According to HSE06 hybrid DFT, a neutral O vacancy (site 4 of 7) in H2Ti6O13 (space group C2/m) (42-atom cell) (remark: doubtful: the cell isn't fully relaxed) has a calculated widest gap near the Fermi level of 2.772 eV, a calculated gap between filled and empty levels of 1.651 eV, a net spin moment of the cell of 2 μB and a largest spin moment on one atom of 0.702 μB.
According to r2SCAN meta-GGA, the neutral Cd vacancy (V(Cd)) (next to 4 S) in Cd3Pb3S4Se2 (space group No. 8) (periodic cell with 36 atoms) has a calculated widest gap near the Fermi level of 1.148 eV and a calculated gap between filled and empty levels of 0.592 eV.
At the HISS level, a Te-for-I substitution (Te(I)) (next to 1 Bi, 4 I, 4 O and 4 Y) in a sheet of BiI2O2Y (1/8 substitution) (remark: doubtful: the run may have ended in a false, metastable or unconverged electronic or spin state) shows a calculated widest gap near the Fermi level of 1.915 eV and a calculated gap between filled and empty levels of 0.000 eV.
At the HSE06 hybrid DFT level, neutral Ga on the Tl site (Ga(Tl)) in lithium thallium gallium fluoride LiTl2GaF6 (space group No. 164) (periodic cell with 30 atoms) shows a calculated widest gap near the Fermi level of 4.970 eV and a calculated gap between filled and empty levels of 4.970 eV.
According to GGA-PBEsol, a neutral K vacancy in KCu2BiCl6 (space group R-3) (40-atom cell) has a calculated widest gap near the Fermi level of 2.172 eV and a calculated gap between filled and empty levels of 0.000 eV.
According to evGW0@PBEsol, Zn2Sn2P3Sb (space group C2) has a calculated widest gap near the Fermi level of 0.780 eV and a calculated gap between filled and empty levels of 0.780 eV.
At the evGW0@r²SCAN level, a Pb-for-Ge substitution (Pb(Ge)) in germanium(IV) sulfide (GeS2) (space group No. 137) (1/18 substitution) shows a calculated widest gap near the Fermi level of 2.058 eV and a calculated gap between filled and empty levels of 2.058 eV. In the lab, undoped GeS2 (phase not stated) shows a band gap of 3.4 eV.
According to mBEEF, the neutral Te vacancy (V(Te)) (site 3 of 6) in Cd8SSeTe6 (space group No. 160) (periodic cell with 48 atoms) has a calculated widest gap near the Fermi level of 0.864 eV and a calculated gap between filled and empty levels of 0.864 eV.
At the HSE06 hybrid DFT level, boron replacing copper (site 1 of 2) in kesterite ZnCu$_2$GeS$_4$ (space group I-4) (1/8 substitution) shows a calculated widest gap near the Fermi level of 1.577 eV and a calculated gap between filled and empty levels of 1.577 eV. Experimentally, undoped ZnCu2GeS4 (I-4) has a band gap of 2.11 eV (10 K, optical transmission).
According to HSE06 hybrid DFT, an Al-for-Ga substitution (Al(Ga)) (site 2 of 2) in indium gallium nitride In2GaN3 (space group No. 146) (1/8 substitution) has a calculated widest gap near the Fermi level of 1.305 eV and a calculated gap between filled and empty levels of 1.305 eV.
According to HSE06 hybrid DFT, Ag3VTe4 (space group P-43m) has a calculated widest gap near the Fermi level of 1.368 eV and a calculated gap between filled and empty levels of 1.368 eV.
According to r²SCANh, a Ru-for-Ta substitution (Ru(Ta)) in barium metatantalate (BaTa2O6) (space group No. 162) (16.7% Ru-doped) has a calculated widest gap near the Fermi level of 2.815 eV, a calculated gap between filled and empty levels of 2.815 eV, a net spin moment of the cell of 3 μB and a largest spin moment on one atom of 2.167 μB. Measurements on undoped BaTa2O6 (orthorhombic) find a band gap of 4.1 eV.